Calculated properties

Crystal	Space group	Case	Theory	Remark	Result	measured
triclinic Ag4Zn2Si2Se3S5	P1, triclinic	+3% [100] uniaxial strain	PBEsol	-	lowest zone-centre optic mode frequency (negative when imaginary) 33.10 1/cm	-
Al2B3N5	I-4m2	at 2 GPa	r2SCAN	-	V/N 7.5 Å3/atom	-
triclinic GaB4AsP3Sb	P1, triclinic	-	r2SCAN	-	static relative permittivity 10.7	-
tetragonal Zr2InSn	P4/mmm, tetragonal	-	PBEsol	-	room-temperature resistivity 18.3 μΩ·cm	-
orthorhombic NbW3	Immm, orthorhombic	at 2 gigapascals	optB86b-vdW	-	calculated band gap 0.00 eV	-
cubic Ba2LaSbO6	Fm-3m, cubic	at the lattice parameters of Ba2YSbO6	r2SCAN	-	calculated band gap 5.08 eV	-
monoclinic TiSn2Se6	C2/m, monoclinic	-	rVV10	-	lowest zone-centre optic mode frequency (negative when imaginary) -92.50 1/cm	-
AgCuMgSiTe4	I-4	-	HSE06	-	calculated smallest direct gap 1.510 eV; hole effective mass (harmonic mean over directions) 0.296 m_0	-
trigonal ZrTaC2	P-3m1, trigonal	-	HSE06	-	calculated band gap 0.00 eV	-
tetragonal Y2SiMoO8	I-4, tetragonal	(001) biaxial strain, ε = +2.4%	r2SCAN	-	lowest zone-centre optic mode frequency (negative when imaginary) 109.7 1/cm; mean clamped-ion dielectric constant 4.292; mean long-wavelength refractive index 2.072; double refraction (n_e − n_o) -0.090	-
rhombohedral CO2	R-3m, rhombohedral	-	HSE06+D3	without LO-TO splitting	maximum zone-center phonon frequency (no LO-TO splitting) 2408 1/cm	CO2 (alpha-CO2 (cubic), Pa-3): highest zone-centre phonon = 2344 cm⁻¹ (film, 65 K, infrared transmission spectroscopy)
CsCa2InCl6	R3	-	LDA	-	electron band mass 0.63 m_0	-
ZrGeO4	I41/a	-0.8% biaxial strain in the (100) plane	PET-OMAD-S (machine-learned potential)	-	energy relative to the unstrained structure 1.504 meV/atom; average in-plane normal stress (+ tensile, − compressive) -2.948 GPa	-
hexagonal Co5In	P-62m, hexagonal	-	PBEsol	-	density of states within about 0.2 eV of the Fermi energy 1.221 states/eV per atom; spin polarization near the Fermi level -63.00 %; G_VRH 71.11 GPa; VRH-averaged elastic modulus E 189.1 GPa; second-order elastic constant C11 256.6 GPa; second-order elastic constant C12 149.0 GPa	-
orthorhombic Ba2CaS3	Immm, orthorhombic	-	PBEsol	-	calculated smallest direct gap 2.090 eV	-
tetragonal NaLiS	P4/nmm, tetragonal	-	PBEsol	-	V/N 17.2 Å3/atom	-
Hf3Zn2CdGa6	C2/m	-	HSE06	-	calculated band gap 0.00 eV	-
hexagonal TiRhGe	P-62m, hexagonal	-	PBEsol	-	V/N 14.8 Å3/atom	-
tetragonal AgCuTl2S4	I-4, tetragonal	-	AM05+U	-	calculated band gap 0.00 eV	-
cubic MgZrCuAg	F-43m, cubic	-	PBEsol	-	V/N 17.2 Å3/atom	-
Ti4Ga3	P6/mmm	-	SevenNet-0 (machine-learned potential)	-	lowest zone-centre optic mode frequency (negative when imaginary) 85.94 1/cm	-
NbPtIr4	F-43m	-	r2SCAN	-	D_calc 18.61 g/cc; mean nearest-neighbor separation 2.697 Å; unit-cell edge length a 7.225 Å; average distance from the Ir site to its 6 nearest neighbors 2.554 Å	-
rhombohedral Zn7SeTe6	R3m, rhombohedral	-	PBEsol	-	B_0 52 GPa	-
hexagonal ScAgGa	P-6m2, hexagonal	-0.75% [1-100] uniaxial strain	r2SCAN	-	density of states within about 0.2 eV of the Fermi energy 0.675 states/eV per atom; average band velocity magnitude at E_F 4.405 10⁵ m/s; energy relative to the unstrained structure 0.502 meV/atom; stress along the uniaxial loading direction (positive for tension) -1.185 GPa	-
monoclinic CsLiHfBr4Cl2	C2, monoclinic	-	PBEsol	-	B_0 12 GPa	-
cubic CrAu3	Pm-3m, cubic	-	r2SCAN	-	density of states within about 0.2 eV of the Fermi energy 0.336 states/eV per atom; average band velocity magnitude at E_F 6.782 10⁵ m/s; spin polarization near the Fermi level -15.18 %; max. atomic spin moment m_s 4.076 Bohr magnetons	-
Ga4BAs5	I-4	-	GFN1-xTB (tight binding)	-	V/N 21.3 Å3/atom	-
orthorhombic ZrSbSe	Immm, orthorhombic	-	optB88-vdW	-	formation energy from the elements -0.96 eV atom⁻¹	-
SrCa3Te3S	Amm2	-	PBEsol	-	V/N 30.0 Å3/atom	-
hexagonal Sc4GaC2Sb	P-6m2, hexagonal	-	HSE06	doubtful: it includes the strain energy of another functional's geometry	formation energy from the elements -0.79 eV atom⁻¹	-
SnGe	P3m1	+1.5% biaxial strain in the (11-20) plane, other dimensions held	PBEsol	-	lowest zone-centre optic mode frequency (negative when imaginary) 34.77 1/cm	-
rhombohedral CsClF6	R-3, rhombohedral	ε_biax = +1.6% in the (0001) plane, all other strains zero	PBEsol	without LO-TO splitting	maximum zone-center phonon frequency (no LO-TO splitting) 589 1/cm	-